Computed values

crystal & symmetry & case & theory & remark & result & observed \\
\hline
PdAuSn2 & P-3m1 & -1.5% uniaxial strain along [0001] & PET-OMat-S (machine-learned potential) & - & volume 22.1 Å³/atom & - \\
BAlN2 & P-4m2 & - & DFT-PBE & - & volume 8.2 Å³/atom & - \\
PbSiAs2 & R3m & - & PET-MAD-S 1.6+D3(BJ) (machine-learned potential) & without LO-TO splitting & top optical phonon 441 cm-1 & - \\
NbVN2 & P-6 & - & DFT-PBEsol & - & lattice constant a 4.908 Å; lattice constant c 5.493 Å; density 7.471 g/cm³; mean distance to the nearest neighbour 2.109 Å; shortest distance from Nb to its first shell of neighbours 2.153 Å; longest distance from Nb to its first shell of neighbours 2.191 Å & - \\
1T-SnS2 & - & (0001) plane strained biaxially by +1.2% & PBE+D3(BJ) & - & static permittivity 16.0 & unstrained SnS2 (P-3m1): static permittivity 17.8 (in the basal plane) \\
Cd2SSe & P-4m2 & (110) plane strained biaxially by +1.5% & DFT (LDA) & - & energy relative to the unstrained cell 1.717 meV/atom; mean in-plane stress, positive in tension 0.701 GPa & - \\
MnNBr & P-6m2 & - & DFT-r2SCAN & not the ground state & largest spin moment on one atom 4.454 μB & - \\
KMoS2 & P-1 & - & HSE03 & - & calculated band gap 1.29 eV & - \\
HfZrN & Cmmm & - & PW91 & - & density of states within about 0.2 eV of the Fermi level 0.459 states/eV per atom & - \\
MgGaAlSe4 & I-4 & at 2 GPa & DFT-r2SCAN & - & mean electron mass 0.26 m_e & - \\
ZrSSe & - & sheet & PET-OMat-S (machine-learned potential) & - & energy of formation -1.30 eV/atom & - \\
Ag6InSn & P4/mmm & uniaxially strained by -2% along [001] & DFT-PBEsol & - & density of states within about 0.2 eV of the Fermi level 0.300 states/eV per atom; energy relative to the unstrained cell 0.886 meV/atom; uniaxial stress, positive in tension -0.614 GPa & - \\